Simulation summary

Crystal, System, experimental value, Theory, Volume per atom [Å3/atom]
ferroelectric LiTaO₃, +2.4% (112̄0) biaxial strain, unstrained LiTaO3 (R3c): volume 10.56 Å³/atom (diffraction), PBEsol, 10.8